ordered Sn<sub>0.25</sub>Ge<sub>0.75</sub> in #42, neutral germanium monovacancy (next to 3 Ge and 1 Sn), 32-atom cell, Sn-rich
functional: GGA-PBE
remark: doubtful: it includes the strain energy of another functional's geometry
formation energy: 1.17 eV

TiSSe in P3m1, neutral Se interstitial, 27-atom cell, from the pure elements
functional: LDA
remark: doubtful: it includes the strain energy of another functional's geometry
formation energy: 2.68 eV

ordered Al<sub>0.5</sub>Ga<sub>0.5</sub>As in #156, (11-20) surface, 16.0 Å film
functional: HSE06@PBE
calculated smallest direct gap: 1.877 eV

MoSeTe in #186
functional: PET-OMat-S+D3(BJ) (machine-learned potential)
shear modulus (Hill average): 34.79 GPa
Young's modulus (Hill average): 86.62 GPa
elastic constant C11: 162.2 GPa
elastic constant C12: 33.90 GPa
elastic constant C13: 16.99 GPa
elastic constant C33: 81.46 GPa

Hf2Zr3S10 in C2/m, sheet, 1 layer
functional: r²SCAN+D3(BJ)
mean distance to the nearest neighbour: 2.552 Å
height between the outermost atoms: 2.903 Å
lattice constant a: 3.664 Å
lattice constant b: 31.70 Å

NaCuO2 in C2/m, (010) surface, 8.3 Å film
functional: r²SCAN
ionization energy: 4.07 eV

1T-TiSe<sub>2</sub>, neutral copper interstitial defect, 27-atom cell, from the pure elements
functional: LDA
remark: doubtful: it includes the strain energy of another functional's geometry
formation energy: -0.14 eV

ScAl<sub>2</sub>InO<sub>6</sub> in #8
functional: SCAN
formation energy: -3.01 eV/atom

ordered PbTe<sub>0.25</sub>Se<sub>0.75</sub> in #221
functional: LDA
remark: doubtful: it includes the strain energy of another functional's geometry
energy of mixing from PbSe and PbTe in the Fm-3m structure: 27.48 meV/atom

AgAu<sub>7</sub>Zn<sub>8</sub> in #221
functional: MACE-MPA-0 (machine-learned potential)
bulk modulus: 114 GPa

W<sub>2</sub>MoGeSi<sub>5</sub> in #8, (010) surface, 9.1 Å film
functional: GGA-PBEsol
work function: 4.43 eV

CrSiTe3 in R-3
functional: HSEsol
net magnetic moment: 0.60 μB/atom
measured: saturation moment per atom 0.572 μB (single crystal, 2 K, SQUID magnetometry)

AlWMo in I4mm, (100) surface, 8.1 Å film
functional: optB88-vdW
remark: doubtful: it includes the strain energy of another functional's geometry
surface energy: 2.96 J/m2

Sc<sub>2</sub>Ge<sub>2</sub>Te<sub>5</sub> in #164, gallium on the germanium site, 1 in 8
functional: rVV10
lattice constant a: 4.225 Å
lattice constant c: 17.28 Å
mean distance from the doped site to its 6 nearest neighbours: 3.063 Å
change in volume per atom: -0.217 %

TiHf<sub>2</sub>NbO<sub>8</sub> in #12
functional: GGA-PBE
lattice constant a: 9.621 Å
lattice constant b: 6.280 Å
lattice constant c: 4.807 Å
density: 7.156 g/cm³
mean distance to the nearest neighbour: 2.032 Å
β of the conventional cell: 90.61 °

CuAl3 in P-3m1, (10-10) surface, 7.2 Å film
functional: GGA-PBE
density of states within about 0.2 eV of the Fermi level: 0.319 states/eV per atom

InYAl2N4 in P3m1, (11-20) surface, 6.8 Å film
functional: GGA-PBE
ionization energy: 4.45 eV

As in Cmce, sheet, 5 layers
functional: rev-vdW-DF2
cleavage energy: 0.54 J/m2

ferroelectric LiTaO<sub>3</sub>, (11-20) surface, 7.7 Å film
functional: GGA-PBEsol
surface energy: 1.46 J/m2

BaCO<sub>3</sub> in #62, (001) surface, 17.7 Å film
functional: LDA
ionization energy: 4.41 eV

Zr<sub>6</sub>CuBi<sub>2</sub> in #189, hafnium on the zirconium site (11-fold site), 16.7% Hf
functional: SCAN
density of states within about 0.4 eV of the Fermi level: 0.714 states/eV per atom

InTe in #225, (001) surface, 9.4 Å film
functional: GGA-PBE
calculated band gap: 0.00 eV
measured: bulk InTe (I4/mcm): band gap 0.22 eV (polycrystal, optical absorption)

Ti<sub>2</sub>SnGeO<sub>8</sub> in #71
functional: r²SCAN
volume: 10.6 Å³/atom

ordered Sn<sub>0.25</sub>Si<sub>0.75</sub> in #115, neutral tin antisite on the silicon site (next to 4 Si), 32-atom cell, Sn-rich
functional: GGA-PBE
remark: doubtful: it includes the strain energy of another functional's geometry
formation energy: 0.64 eV

NiSi, slab cut parallel to the (001) plane, about 8 Å thick
functional: GGA-PBE
lattice constant a: 3.350 Å
lattice constant b: 5.190 Å
mean distance to the nearest neighbour: 2.283 Å
height between the outermost atoms: 7.139 Å

chalcopyrite CuInSe2 in I-42d, (110) surface, 6.1 Å film
functional: r²SCAN
electron affinity: 4.36 eV
measured: CuInSe2 (chalcopyrite, I-42d): electron affinity 4.6 eV (p-type)

InGaSSe in #160, ultrathin sheet, 1 layer
functional: HSE06@PBE
remark: doubtful
ionization energy: 6.89 eV

Nb2WMo3 in Cmm2, (010) surface, 6.8 Å film
functional: GGA-PBE
work function: 4.69 eV

CaN<sub>2</sub> in #139, (100) surface, 5.4 Å film
functional: GGA-PBEsol
work function: 2.64 eV

sphalerite-type CdTe, (110) surface, 9.1 Å film
functional: GGA-PBEsol
surface energy: 0.27 J/m2

C in Fd-3m, (111) surface, 8.2 Å film, hydrogen-capped
functional: r²SCAN+D4
electron affinity: 0.50 eV

Ga<sub>6</sub>AsP<sub>4</sub>N in #1
functional: PET-MAD-S 1.6 (machine-learned potential)
shear modulus (Hill average): 54.03 GPa
Young's modulus (Hill average): 134.3 GPa
highest zone-centre vibration of the computed cell: 495.3 cm⁻¹
energy of mixing from Ga3P2N and Ga3AsP2 in the Cc structure: 35.42 meV/atom